Simulation summary

formula  space group  system  experiment  functional  remark  result
samarium nickel oxide (SmNiO₃)  Pnma  bands: r2scan, kelvin: 600  -  r²SCAN+DMFT on the frontier bands at 600 K, paramagnetic  4f levels left out; 4f moments left out  Eg from paramagnetic frontier-band DMFT 0.0 eV; single-axis long-lived local moment of the paramagnetic phase with the frontier bands treated in DMFT 0.4 μ_B
cubic SrVO₃  Pm-3m  bands: r2scan, kelvin: 600  -  r²SCAN+DMFT on the frontier bands at 600 K, paramagnetic  -  Eg from paramagnetic frontier-band DMFT 0.0 eV
perovskite calcium ruthenium trioxide  -  bands: r2scan, kelvin: 600  CaRuO3 (Pnma): band gap 0 eV (a metal, no gap)  r²SCAN+DMFT on the frontier bands at 600 K, paramagnetic  -  Eg from paramagnetic frontier-band DMFT 0.0 eV
yttrium ruthenate pyrochlore  -  bands: r2scan, kelvin: 600  -  r²SCAN+DMFT on the frontier bands at 600 K, paramagnetic  -  Eg from paramagnetic frontier-band DMFT 1.2 eV; single-axis long-lived local moment of the paramagnetic phase with the frontier bands treated in DMFT 2 μ_B
cubic perovskite BaMoO₃  -  bands: r2scan, kelvin: 600  -  r²SCAN+DMFT on the frontier bands at 600 K, paramagnetic  -  Eg from paramagnetic frontier-band DMFT 0.0 eV